Calculated properties

[r²SCAN+rVV10] In4As2Se3 (space group P-6m2): volume = 28.4 Å³/atom
[r2SCAN meta-GGA] MgCs2Ge4 (space group Pccn, no. 56): volume = 39.3 Å³/atom
[r2SCAN meta-GGA] BaZn3O4 (space group C2221): volume = 15.7 Å³/atom
[r2SCAN meta-GGA] NbCu5O4 (space group P4/n, no. 85), nonmagnetic calculation: volume = 13.2 Å³/atom
[r2SCAN meta-GGA] Cr3Zr2Si5 (space group P6_3/mmc, no. 194): volume = 16.1 Å³/atom
[r2SCAN meta-GGA] Mg2CaI6 (space group P-31m, no. 162): volume = 36.7 Å³/atom
[r2SCAN meta-GGA] CuLiNaOF2 (space group P2_1/m, no. 11): volume = 10.5 Å³/atom
[r²SCAN+U+rVV10] CoSbO6P (space group P-1, no. 2): volume = 11.5 Å³/atom
[r2SCAN meta-GGA] Mg2BeSi3N6 (space group Pna21): volume = 9.8 Å³/atom
[r2SCAN meta-GGA] MnGeTe3 (space group C2/m): volume = 30.2 Å³/atom
[r²SCAN+rVV10] MoThHgSe6 (space group P1, no. 1): volume = 27.0 Å³/atom
[r²SCAN+rVV10] Fe2SiO3Se (space group P21/c): volume = 15.0 Å³/atom
[r²SCAN+U] TiCrCuO4 (space group P6_3, no. 173): volume = 10.8 Å³/atom
[r²SCAN+rVV10] Pd2S (space group P-4m2, no. 115), nonmagnetic calculation: volume = 16.6 Å³/atom
[r²SCAN+U] FeOF (iron oxyfluoride) (space group P6_3/mmc, no. 194): volume = 12.3 Å³/atom
[r²SCAN+U] Cu2O3 (space group P2/c, no. 13): volume = 10.1 Å³/atom
[HSE06 hybrid DFT] V2BeO6 (space group P2, no. 3): volume = 15.2 Å³/atom
[r2SCAN meta-GGA] VHfF6 (space group Fm-3m, no. 225): volume = 16.8 Å³/atom; vs measured: volume 16.25 Å³/atom (diffraction)
[r2SCAN meta-GGA] Cu2PtCo2 (space group P4/mmm, no. 123): volume = 12.1 Å³/atom
[r²SCAN+rVV10] BiRuO5 (space group P-1), no spin: volume = 12.3 Å³/atom
[r2SCAN meta-GGA] Sn2LiCs (space group Fd-3m, no. 227): volume = 38.5 Å³/atom
[r2SCAN meta-GGA] Al3CuO5 (space group Cm, no. 8): volume = 9.6 Å³/atom
[r2SCAN meta-GGA] Cu2ZrO3 (space group I4/mmm): volume = 13.4 Å³/atom
[r2SCAN meta-GGA] Co6WSi (space group P-6m2, no. 187): volume = 11.0 Å³/atom